Simulation summary

According to DFT-HSE06, C18H13N5 (P-1) has a theoretical E_g (direct) of 1.48 eV and a theoretical electronic band gap E_g with SOC included of 1.49 eV.
At the DFT-HSE06 level, AgGaPoSe (I212121) shows a theoretical E_g (direct) of 0.71 eV, a theoretical electronic band gap E_g with SOC included of 0.19 eV and a theoretical SOC-corrected minimum direct gap of 0.19 eV.
According to DFT-HSE06, BaCaSn (P63mc) has a theoretical E_g (direct) of 0.75 eV, a theoretical electronic band gap E_g with SOC included of 0.12 eV and a theoretical SOC-corrected minimum direct gap of 0.73 eV.
According to DFT-HSE06, K6Na3GaSb4 (P63/mmc) has a theoretical E_g (direct) of 1.44 eV, a theoretical electronic band gap E_g with SOC included of 1.32 eV and a theoretical SOC-corrected minimum direct gap of 1.32 eV.
At the DFT-HSE06 level, TlHg2AlBr4 (P1) shows a theoretical E_g (direct) of 2.73 eV, a theoretical electronic band gap E_g with SOC included of 2.35 eV and a theoretical SOC-corrected minimum direct gap of 2.49 eV.
At the DFT-HSE06 level, CoFeN2 (R3m) shows a theoretical E_g (direct) of 0.91 eV.
According to DFT-HSE06, LiAgGeF6 (P-31c) has a theoretical E_g (direct) of 4.62 eV and a theoretical electronic band gap E_g with SOC included of 4.52 eV.
At the DFT-HSE06 level, Li2Co3F8 (C2/m) shows a theoretical E_g (direct) of 4.76 eV.
According to DFT-HSE06, Li3ErY2Se6 (C2/m) (remark: 4f levels left out) has a theoretical E_g (direct) of 2.99 eV.
According to DFT-HSE06, Rb2BeSe2 (Ibam) has a theoretical E_g (direct) of 3.73 eV and a theoretical electronic band gap E_g with SOC included of 3.47 eV.
According to DFT-HSE06, K2ScPuTe4 (P2/m) has a theoretical E_g (direct) of 1.68 eV.
According to DFT-HSE06, FrTlNiF6 (Imma) has a theoretical E_g (direct) of 3.11 eV and a theoretical electronic band gap E_g with SOC included of 3.06 eV.
According to DFT-HSE06, BaYAuSe2S (Cmcm) has a theoretical E_g (direct) of 2.35 eV, a theoretical electronic band gap E_g with SOC included of 1.93 eV and a theoretical SOC-corrected minimum direct gap of 2.31 eV.
At the DFT-HSE06 level, AgBi2Se3F (P21/m) shows a theoretical E_g (direct) of 1.46 eV, a theoretical electronic band gap E_g with SOC included of 0.61 eV and a theoretical SOC-corrected minimum direct gap of 0.84 eV.
According to DFT-HSE06, PbPtCl6 (lead chloroplatinate) (R-3m) has a theoretical E_g (direct) of 2.70 eV, a theoretical electronic band gap E_g with SOC included of 2.47 eV and a theoretical SOC-corrected minimum direct gap of 2.66 eV.
At the DFT-HSE06 level, GeSi2H (P-3m1) shows a theoretical E_g (direct) of 1.33 eV and a theoretical electronic band gap E_g with SOC included of 1.13 eV.
According to r2SCAN+rVV10, C12H8CuN4O2 (P21) has a theoretical E_g (direct) of 1.29 eV.
According to DFT-HSE06, Ag2CoScF7 (Imma) has a theoretical E_g (direct) of 3.09 eV.
According to GW (G0W0@r2SCAN), Mg2Cd2TeSe3 (C2) has a theoretical E_g (direct) of 2.93 eV, a QP weight at the VBM of 0.78, a QP weight at the CBM of 0.81, a theoretical electronic band gap E_g with SOC included of 2.79 eV and a theoretical SOC-corrected minimum direct gap of 2.79 eV.
At the DFT-HSE06 level, Ag3CuS2 (I41/a) shows a theoretical E_g (direct) of 1.96 eV and a theoretical electronic band gap E_g with SOC included of 1.94 eV. Measurements on Ag3CuS2 (I41/amd) find an optical gap of 1.05 eV (at room temperature, by diffuse reflectance, on a powder).
According to r2SCAN+rVV10, C6H8AuN3 (C2/m) has a theoretical E_g (direct) of 1.85 eV and a theoretical electronic band gap E_g with SOC included of 1.69 eV.
At the DFT-HSE06 level, MgNiPdO4 (Imma) shows a theoretical E_g (direct) of 1.43 eV.
According to DFT-HSE06, EuAl2CmO6 (Imm2) has a theoretical E_g (direct) of 2.28 eV.
According to DFT-HSE06, LiBa5GaN3F5 (Pnma) has a theoretical E_g (direct) of 2.29 eV and a theoretical electronic band gap E_g with SOC included of 2.29 eV.
According to DFT-HSE06, Sr2ScHO3 (P4/nmm) has a theoretical E_g (direct) of 5.16 eV and a theoretical electronic band gap E_g with SOC included of 4.84 eV.
At the DFT-HSE06 level, Na2Ge(OH)6 (sodium hexahydroxogermanate(IV)) (R-3) shows a theoretical E_g (direct) of 6.27 eV and a theoretical electronic band gap E_g with SOC included of 6.26 eV.
At the DFT-HSE06 level, Tl2CeUS4 (P2/m) shows a theoretical E_g (direct) of 1.48 eV.
According to DFT-HSE06, Ca2FeSbO6 (P21/m) has a theoretical E_g (direct) of 3.67 eV and a theoretical electronic band gap E_g with SOC included of 3.66 eV.
At the DFT-HSE06 level, AgSnO(PO4) (C2/c) shows a theoretical E_g (direct) of 3.34 eV, a theoretical electronic band gap E_g with SOC included of 3.14 eV and a theoretical SOC-corrected minimum direct gap of 3.27 eV.
At the DFT-HSE06 level, Cs2Ga2O(BO3)2 (P21/c) shows a theoretical E_g (direct) of 5.74 eV and a theoretical electronic band gap E_g with SOC included of 5.74 eV.
At the DFT-HSE06 level, HgGa4Sb4Se (R3m) shows a theoretical E_g (direct) of 0.55 eV, a theoretical electronic band gap E_g with SOC included of 0.32 eV and a theoretical SOC-corrected minimum direct gap of 0.32 eV.
According to DFT-HSE06, Na2LiZnBr5 (Cmc21) has a theoretical E_g (direct) of 4.58 eV, a theoretical electronic band gap E_g with SOC included of 4.46 eV and a theoretical SOC-corrected minimum direct gap of 4.46 eV.